DFT results

According to PET-OMat-S (machine-learned potential), B2AlSb3 (space group I-4m2) has an elastic stiffness coefficient c44 of 28.67 GPa, a VRH Poisson's ratio of 0.304, a H_V (empirical estimate) of 4.970 GPa, a polycrystalline longitudinal elastic wave velocity v_l of 4.749 km/s, a speed of sound (shear waves, polycrystal) of 2.518 km/s and a Θ_D (elastic) of 298.7 K. At the DFT (PBE) level, HfGeTa₂O₈ (space group Pmm2) shows a calculated bandgap energy of 0.8 eV. According to DFT (PBE), TaGeC₂ (space group P6₃mc) has an elastic stiffness coefficient c33 of 308.0 GPa and an elastic stiffness coefficient c44 of 50.93 GPa. Experimentally, CdIn2Te4 (I-4) has a volume of 34.10 Å³/atom (diffraction). According to DFT (LDA), defect chalcopyrite CdIn₂Te₄ (space group I4̄) has a volume of 33 Å^3/atom. According to DFT (LDA), NbMo₃S₄Se₄ (space group Pm) has a volume of 19 Å^3/atom. Experiment gives SiO2 (amorphous, fused silica) at ambient pressure a band gap of 9.0 eV (298 K). At the DFT (r2SCAN) level, high quartz (SiO₂) (at a pressure of 6 GPa) shows a calculated bandgap energy of 6.2 eV. At the DFT (r2SCAN) level, Ti₂CH (space group R3̄m) (remark: doubtful: it includes the strain energy of another functional's geometry) shows a formation energy per atom of -0.8 eV/atom. According to DFT (PBE), LiRhNiBi (space group F-43m) has a volume of 16 Å^3/atom. At the HSE06@PBE level, Mg3ZnTe4 (space group Cmmm) shows a calculated lowest direct band-gap energy E_dir of 0.900 eV. According to DFT (PBE), NiAg₂Hg (space group C2/m) has a minimum distance from Hg to its nearest neighbors of 2.800 angstrom and a maximum first-shell Hg–neighbour separation r_max of 3.018 angstrom. At the DFT (LDA) level, CuSn₂ZnO₄ (space group Imm2) (at a pressure of 3 GPa) shows a net spin moment of 0.0 μB/atom. At the PBE+U level, Sr₃RuFeO₇ (space group I4mm) shows a net spin moment of 0.0 μB/atom. At the DFT (PBE) level, V₂FeNiS₂ (space group Pm) shows a mass per unit volume of 6.109 g/cm³, a ⟨d_NN⟩ of 2.223 angstrom, a length of lattice vector a of 4.396 angstrom, a lattice constant b of 3.150 angstrom, a c-axis length of 5.851 angstrom and a β (conventional cell) of 109.7 deg. As measured, In (distorted ccp, I4/mmm) has a density of 7.31 g/cm³. At the DFT (PBE) level, In (space group Pm3̄m) shows a mass per unit volume of 6.537 g/cm³, a ⟨d_NN⟩ of 3.078 angstrom, a length of lattice vector a of 3.078 angstrom and an avg. NN distance at the In site (6 neighbors) of 3.078 angstrom. According to DFT (PBEsol), NaPtGe₃ (space group I4mm) has a volume of 20 Å^3/atom. At the DFT (LDA) level, Sn4S2SeTe (space group Pm) (-0.5% biaxial strain in the (001) plane) shows a strain-induced change in total energy of 0.355 meV per atom and an avg. in-plane stress (+ = tension) of -0.448 GPa.